{"compound": "Cu2MgSnS2Se2", "space_group": "C2", "method": "LDA", "V/N [Å³ per atom]": 21}
{"compound": "GeSiC", "space_group": "Imm2", "method": "vdW-DF3-opt2", "V/N [Å³ per atom]": 14}
{"compound": "MnTe", "space_group": "Cmc21", "method": "PBEsol", "V/N [Å³ per atom]": 29, "experiment": "MnTe (P63/mmc): volume = 25.25 Å³/atom (diffraction)"}
{"compound": "PtAg3", "space_group": "P4/mmm", "method": "EAM (force field)", "V/N [Å³ per atom]": 16}
{"compound": "TiCr3N4", "space_group": "Pm-3m", "method": "PBEsol", "remark": "not the ground state", "V/N [Å³ per atom]": 9}
{"compound": "CsKMgSe2", "space_group": "I-4m2", "method": "r2SCAN+rVV10", "V/N [Å³ per atom]": 34}
{"compound": "Ba2MgAs2", "space_group": "Cmc21", "method": "r2SCAN", "V/N [Å³ per atom]": 33}
{"compound": "chalcopyrite ZnGeAs2", "system": "+3.6% biaxial strain in the (110) plane", "method": "HSE06", "V/N [Å³ per atom]": 24, "experiment": "unstrained ZnGeAs2 (I-42d): volume = 22.40 Å³/atom (diffraction)"}
{"compound": "Ga3Al5P8", "space_group": "P3m1", "method": "r2SCAN", "V/N [Å³ per atom]": 20}
{"compound": "Pd2In3", "space_group": "P-3m1", "system": "-2.4% uniaxial strain along [0001]", "method": "r2SCAN+SOC", "V/N [Å³ per atom]": 20}
{"compound": "FePt2Cu", "space_group": "P4/mmm", "method": "HISS", "V/N [Å³ per atom]": 14}
{"compound": "CuAgGa2S2Se2", "space_group": "P1", "method": "MACE-MPA-0 (machine-learned potential)", "V/N [Å³ per atom]": 22}
{"compound": "Zr3Se2SH3Cl3", "space_group": "Cm", "method": "MACE-MPA-0+D3(BJ) (machine-learned potential)", "V/N [Å³ per atom]": 19}
{"compound": "chalcopyrite AgAlSe2", "system": "at 1.5 GPa", "method": "PBEsol+D3(BJ)", "V/N [Å³ per atom]": 23, "experiment": "AgAlSe2 (I-42d) at ambient pressure: volume = 23.83 Å³/atom (diffraction)"}
{"compound": "MgHg3S4", "space_group": "I-42m", "method": "PBEsol", "V/N [Å³ per atom]": 25}
{"compound": "RbLiSnCl6", "space_group": "P312", "system": "+0.8% biaxial strain in the (0001) plane", "method": "HSE06", "V/N [Å³ per atom]": 31}
{"compound": "stannite Cu2CdGeSe4", "space_group": "I-42m", "system": "-3.6% biaxial strain in the (001) plane", "method": "r2SCAN+rVV10", "V/N [Å³ per atom]": 22}
{"compound": "RuCu2Al2", "space_group": "P3m1", "method": "r2SCAN", "V/N [Å³ per atom]": 14}
{"compound": "ordered Hf0.75Zr0.25AuAl", "space_group": "Imm2", "method": "PBEsol", "remark": "doubtful: it relaxed to a cell whose proportions differ from the given one's by over 8%", "V/N [Å³ per atom]": 18}
{"compound": "Na6AgAuO2", "space_group": "P-6m2", "method": "r2SCAN", "V/N [Å³ per atom]": 22}
{"compound": "YNiAuZn", "space_group": "R3m", "method": "LDA", "V/N [Å³ per atom]": 17}
{"compound": "CrB-type YGe", "system": "-0.8% biaxial strain in the (001) plane", "method": "r2SCAN", "V/N [Å³ per atom]": 22}
{"compound": "AlB6N4P3", "space_group": "R3m", "system": "-1.5% biaxial strain in the (0001) plane", "method": "MACE-MPA-0 (machine-learned potential)", "V/N [Å³ per atom]": 9}
{"compound": "CsCu2BiCl6", "space_group": "R-3", "method": "r2SCAN", "V/N [Å³ per atom]": 33}
{"compound": "Ir2Si", "space_group": "Fm-3m", "method": "PET-OMAD-S (machine-learned potential)", "V/N [Å³ per atom]": 15}
{"compound": "Au8SnSi", "space_group": "P-42m", "method": "vdW-DF3-opt1", "V/N [Å³ per atom]": 19}
{"compound": "ordered MgS0.25Se0.75", "space_group": "Pm-3m", "method": "optPBE-vdW", "V/N [Å³ per atom]": 20}
{"compound": "AgPt5", "space_group": "C2/m", "method": "HSE03", "V/N [Å³ per atom]": 15}
{"compound": "SiTe", "space_group": "Cmc21", "system": "-3% biaxial strain in the (010) plane", "method": "rev-vdW-DF2", "V/N [Å³ per atom]": 28}
{"compound": "ZnS", "space_group": "P6222", "method": "optB86b-vdW", "V/N [Å³ per atom]": 18, "experiment": "ZnS (P63mc): volume = 19.81 Å³/atom (diffraction)"}
{"compound": "In6P3SbAs2", "space_group": "Cm", "method": "MACE-MPA-0 (machine-learned potential)", "V/N [Å³ per atom]": 29}
{"compound": "SrIrGe2", "space_group": "R-3m", "method": "PBEsol", "V/N [Å³ per atom]": 21}